Q: What does DFT-PBEsol give for fluorite-type lutetium dihydride (-0.75% biaxial strain in the (110) plane)?
A: The N(E) within ~0.2 eV of E_F is 0.191 states/eV per atom, the mean magnitude of the group velocity on the Fermi surface is 7.227 10⁵ m/s, the strain energy is 0.761 meV per atom and the mean in-plane stress σ_∥ (positive = tensile) is -1.635 GPa.

Q: What does DFT-r2SCAN give for CoFePt2 [P4/mmm] (remark: not the ground state)?
A: The N(E) within ~0.4 eV of E_F is 0.624 states/eV per atom and the largest atomic spin magnetic moment is 3.323 μ_B.

Task: estimate the GW (G0W0 from PBE) result for Sb2SSeTe [R3m] (+0.75% biaxial strain in the (0001) plane).
Answer: calculated E_g^dir 0.586 eV

Task: estimate the optB88-vdW result for Sc4InN5 [C2/m] (remark: doubtful: it includes the strain energy of another functional's geometry).
Answer: enthalpy of formation -1.9 eV per atom

Task: estimate the DFT-PBEsol result for LaMnSi2 [Cmcm] (-2% biaxial strain in the (010) plane).
Answer: V/N 18 Å³ per atom
Experiment gives unstrained LaMnSi2 (Cmcm) a volume of 18.86 Å³/atom (293 K, diffraction).

Task: estimate the DFT-PBEsol result for Cd2InAl3O8 [Cm] (+4.5% biaxial strain in the (001) plane).
Answer: longest In bond length in the first coordination shell 2.266 angstrom and strain component in the direction normal to (001) -4.613 %

Q: What does DFT-r2SCAN give for alpha-tungsten monoboride [I41/amd] (-4.5% uniaxial strain along [001])?
A: The calculated bandgap is 0.0 eV.
Experimentally, unstrained WB (I41/amd) has a band gap of 0 eV (a metal, no gap).

Task: estimate the DFT-r2SCAN result for Ta2Nb2ZrMoN6 [P-6].
Answer: crystal density 9.771 g/cm^3, mean NN distance 2.080 angstrom, a-axis length 5.240 angstrom, cell length c 5.853 angstrom and average distance from the Zr site to its 6 nearest neighbors 2.226 angstrom

Task: estimate the DFT-PBEsol result for Sc3InN4 [Pmmm].
Answer: Hill shear modulus 137.2 GPa, Young's modulus (Voigt–Reuss–Hill average) 336.2 GPa, Poisson's ratio (Voigt–Reuss–Hill average) 0.225, polycrystalline longitudinal sound velocity 8.378 km/s and isotropic aggregate V_S 4.989 km/s

Q: What does PBE+D3(BJ) give for TaWSe2Te2 [P3m1] (-0.75% biaxial strain in the (0001) plane)?
A: The V/N is 22 Å³ per atom.

Q: What does PBE0 give for ScGaO3 [R3c]?
A: The calculated bandgap is 6.0 eV.

Task: estimate the PW91 result for Sn2Ge2SSe3 [Pm] (at 3 GPa).
Answer: calculated E_g^dir 0.762 eV

Q: What does DFT-PBEsol give for Ba2SnTiO6 [Amm2] (-1.5% uniaxial strain along [010])?
A: The a-axis length is 8.097 angstrom, the b lattice parameter is 5.704 angstrom, the cell length c is 5.823 angstrom, the crystal density is 6.635 g/cm^3, the mean NN distance is 2.121 angstrom and the minimum first-shell coordination distance d_min of Ba is 2.806 angstrom.

Q: What does DFT-PBEsol give for CoPdNi [P-3m1]?
A: The magnetization M is 0.9 μB per atom.

Q: What does DFT-PBE give for NiAs-type iron telluride?
A: The V/N is 19 Å³ per atom.
Experimentally, it has a volume of 17.67 Å³/atom (diffraction).

Q: What does DFT-PBE give for a sheet of HfSe2?
A: The electron band mass is 0.34 m_0.

Q: What does DFT-PBEsol give for CuNi3 [Pm-3m] (at 2 GPa) (remark: doubtful)?
A: The N(E) within ~0.2 eV of E_F is 1.162 states/eV per atom and the spin polarization around the Fermi energy is -54.96 %.

Q: What does rSCAN give for Ti6C5 [C2/m] (remark: doubtful: it includes the strain energy of another functional's geometry)?
A: The enthalpy of formation is -1.0 eV per atom.

Q: What does DFT-PBEsol give for In2AlNSb2 [P3m1] (at 2 GPa)?
A: The V/N is 25 Å³ per atom.

Task: estimate the PET-OMat-S (machine-learned potential) result for TiPtNi2Si4 [Pm] (remark: doubtful: it relaxed to a cell whose proportions differ from the given one's by over 8%).
Answer: bulk modulus B 148 GPa

Task: estimate the DFT-PBEsol result for orthorhombic barium bromide (at 4 GPa).
Answer: longest Ba bond length in the first coordination shell 3.494 angstrom and ΔV/V -10.12 %

Task: estimate the SCAN result for cubic indium phosphide [F-43m] (+2% biaxial strain in the (001) plane).
Answer: V/N 26 Å³ per atom
Experiment gives unstrained InP (F-43m) a volume of 25.27 Å³/atom (diffraction).

Task: estimate the r2SCAN+D3(BJ)-ATM result for Hf3ZrS5Se3 [Cm].
Answer: directionally averaged hole effective mass (harmonic mean) 0.305 m_0

Q: What does DFT-PBEsol give for zinc sulfide (ZnS) [P63mc] (+0.8% biaxial strain in the (0001) plane)?
A: The directionally averaged hole effective mass (harmonic mean) is 0.392 m_0, the strain energy is 0.954 meV per atom and the mean in-plane stress σ_∥ (positive = tensile) is 1.259 GPa.
Experimentally, unstrained ZnS (phase not stated) has a hole mass of 0.58 m_e (300 K, zincblende and wurtzite not distinguished).